Calculated properties

Formula, Space group, System, experiment, Functional, Remark, Result
Mg4N4V, "P-43m, cubic", "under biaxial strain of +2.4% in the (110) plane, other dimensions fixed", -, PBEsol, -, net spin moment 0.11 Bohr magnetons per atom
Co3Fe4Ni, "Cmmm, orthorhombic", "ε_[010] = +1.5%, uniaxial", -, PBE, -, net spin moment 2.12 Bohr magnetons per atom
wurtzite indium(III) phosphide, "P63mc, hexagonal", "ε_[0001] = +1.2%, uniaxial", unstrained InP (F-43m): volume 25.41 Å³/atom (diffraction), Vashishta (force field), -, cell volume per atom 26.0 Å3/atom
hexagonal boron nitride, -, -, "highest zone-centre phonon 1370 cm⁻¹ (hexagonal, Lorentz oscillator parameters from literature infrared data)", LDA, without LO-TO splitting, highest phonon wavenumber at q = 0 (without LO–TO splitting) 1398 cm-1
CoRu11, "Pmm2, orthorhombic", -, -, PBE, doubtful, largest on-site spin moment 0.999 Bohr magnetons
yttrium monoaluminate, "Pnma, orthorhombic", "ε_[001] = -1%, uniaxial", "YAlO3 (Pnma): a = 5.329, b = 7.37, c = 5.178 Å (single crystal, single-crystal X-ray diffraction, on the paper's own axes); unstrained YAlO3 (perovskite, Pnma): density 5.35 g/cm³ (from unit-cell volume)", PBEsol, -, lattice parameter a 5.345 Å; lattice parameter b 7.386 Å; c 5.111 Å; calculated density 5.395 g/cm3; mean distance to the closest neighbouring atom 1.967 Å; smallest first-neighbour distance of yttrium 2.232 Å
BrIMg, "P3m1, trigonal", "ε_[11-20] = -1.6%, uniaxial", -, PBE+D3(BJ), without LO-TO splitting, highest phonon wavenumber at q = 0 (without LO–TO splitting) 283 cm-1
MnMoO4, "Cmmm, orthorhombic", -, "MnMoO4 (C2/m): formation enthalpy -284.8 kcal/mol (298 K, solution calorimetry)", PBEsol, -, formation enthalpy -1.93 eV/atom
rhombohedral Bi2MnSe4, -, -, "Bi2MnSe4 (R-3m): a = 4 Å (film, 20 layers, STM atomic imaging)", rev-vdW-DF2, -, calculated density 7.129 g/cm3; mean distance to the closest neighbouring atom 2.799 Å; lattice parameter a 4.067 Å; c 38.47 Å; average distance from the Se site to its 3 nearest neighbors 2.791 Å
AgNi, "R-3m, rhombohedral", -, -, SevenNet-0 (machine-learned potential), without LO-TO splitting, highest phonon wavenumber at q = 0 (without LO–TO splitting) 234 cm-1
Al3Ga5Se8, "P3m1, trigonal", -, -, r2SCAN+rVV10, -, hole effective mass (harmonic mean over directions) 0.412 mₑ
α-elemental tin, -, -, "Sn (diamond cubic (alpha-Sn), Fd-3m): highest zone-centre phonon 198 cm⁻¹ (film, 300 K, Raman spectroscopy)", LDA, without LO-TO splitting, highest phonon wavenumber at q = 0 (without LO–TO splitting) 194 cm-1
Mg2TiSiO6, R3, -1% uniaxial strain along [1-100], -, RPBE, -, hole effective mass (harmonic mean over directions) 1.716 mₑ; ΔE vs. the undeformed cell 0.836 meV atom⁻¹; σ_uniaxial (tensile > 0) -2.674 GPa
PbZrBr6, P312, -, -, SevenNet-l3i5+D3(BJ) (machine-learned potential), without LO-TO splitting, highest phonon wavenumber at q = 0 (without LO–TO splitting) 213 cm-1
GaAlCO, P63mc, -, -, PBEsol, -, me* 0.25 mₑ
Mo2W, "Fmmm, orthorhombic", -, -, PBEsol, -, density of electronic states g(E) within roughly 0.2 eV on either side of the Fermi level 0.573 states/eV per atom; average vF 7.324 10⁵ m/s
MgTaO3, Pm-3m, -, -, vdW-DF, -, formation enthalpy -2.55 eV/atom
β-gallium(II) telluride, -, -, -, LDA, -, density of electronic states g(E) within roughly 0.2 eV on either side of the Fermi level 0.026 states/eV per atom
gold monoiodide, "P42/ncm, tetragonal", -, -, MACE-MPA-0+D3(BJ) (machine-learned potential), -, wavenumber of the lowest-lying optical phonon at the Brillouin zone centre (negative if imaginary) 15.53 cm-1
Nb4P2O, P-6m2, -, -, PBE, doubtful: it includes the strain energy of another functional's geometry, formation enthalpy -0.89 eV/atom
CoNi7Si4, "P-3m1, trigonal", external pressure of 20 GPa, -, PBEsol, -, density of electronic states g(E) within roughly 0.4 eV on either side of the Fermi level 0.523 states/eV per atom
Bi3InSeTe5, Cm, -, -, r²SCAN, doubtful, hole effective mass (harmonic mean over directions) 0.559 mₑ
gallium monosulfide, -, 2D sheet, -, PBE0, -, calculated Eg 3.87 eV
rutile (titania), -, -1% (001) biaxial strain, "unstrained TiO2 (rutile, P42/mnm): smallest direct gap 3.2 eV", GW (G0W0@PBE), -, calculated direct band gap 3.247 eV